Simulation summary

When HfO2 (monoclinic, P21/c) is measured, the smallest direct gap is 5.61 eV (powder, 300 K, diffuse reflectance). When HfO2 (phase not stated) is measured, the density is 10.108 g/cm³ (X-ray diffraction). When HfO2 [I4/m, #87] is calculated with PBE0, the calculated Eg^dir is 7.21 eV, the crystal density is 7.34 g/cm^3 and the E_compound − E_competing phases is 119 meV/atom. When PbLaY3Ge3O13 [P63] is calculated with HSE, the calculated Eg^dir is 5.52 eV and the calculated band-gap energy (incl. SOC) is 5.05 eV. We ran HSE on O6RhSbTi [P4_2nm, #102] and found that its calculated Eg^dir is 2.84 eV. We ran HSE06+D3 on BaCd2Sb2 [Pnma, #62] and found that its calculated Eg^dir is 0.78 eV, its crystal density is 6.73 g/cm^3 and its E_compound − E_competing phases is 22 meV/atom. As measured, N4Zr3 (cubic (c-N4Zr3), I-43d) has a band gap of 1.6 eV and a density of 7.15 g/cm³. When N4Zr3 [R-3m, #166] is calculated with HSE, the calculated Eg^dir is 2.33 eV, the crystal density is 5.69 g/cm^3 and the E_compound − E_competing phases is 78 meV/atom. When Na2O5Si2 [I4_1, #80] is calculated with HSE, the calculated Eg^dir is 6.14 eV. As measured, KS2Sb (C2/c) has a band gap of 1.67 eV (polycrystal, 300 K, database entry flagged as not calculated). We ran HSE on KS2Sb [C2/c, #15] and found that its calculated Eg^dir is 2.25 eV and its calculated band-gap energy (incl. SOC) is 2.13 eV. We ran HSE on Hg2MoO4 [C2/c, #15] and found that its calculated Eg^dir is 3.62 eV, its calculated band-gap energy (incl. SOC) is 3.19 eV, its crystal density is 7.40 g/cm^3 and its E_compound − E_competing phases is 33 meV/atom. We ran HSE on C2N4Si5 [P31m, #157] and found that its calculated Eg^dir is 5.43 eV, its crystal density is 3.12 g/cm^3 and its E_compound − E_competing phases is 27 meV/atom. In the lab, AgO3Sb (Fd-3m) shows an optical gap of 2.3 eV (at room temperature, by spectroscopic ellipsometry, on a polished pressed pellet). We ran HSE on ilmenite AgO3Sb and found that its calculated Eg^dir is 1.83 eV. When SnNb2O6 [C2/c] is calculated with HSE, the calculated Eg^dir is 2.61 eV. In the lab, Bi2MgO6 (P42/mnm) shows an optical gap of 1.8 eV (at an unstated temperature, on a degenerate n-type polycrystal). In the lab, Bi2MgO6 (trirutile, P42/mnm) shows a band gap of 1.66 eV (powder, UV-Vis diffuse reflectance). We ran HSE on Bi2MgO6 [P321] and found that its calculated Eg^dir is 1.76 eV and its calculated band-gap energy (incl. SOC) is 1.79 eV. When InLuO7SbY [Imma, #74] is calculated with r²SCAN, the calculated Eg^dir is 3.08 eV. When Au3KSi2SnTe6 [P312, #149] is calculated with r2SCAN+rVV10, the calculated Eg^dir is 0.95 eV. We ran HSE on B2LaO6Sm [R-3, #148] (remark: 4f levels left out) and found that its calculated Eg^dir is 6.52 eV. When TlBa2Sr2V3O12 [I41/acd] is calculated with HSE, the calculated Eg^dir is 4.21 eV and the calculated band-gap energy (incl. SOC) is 4.08 eV.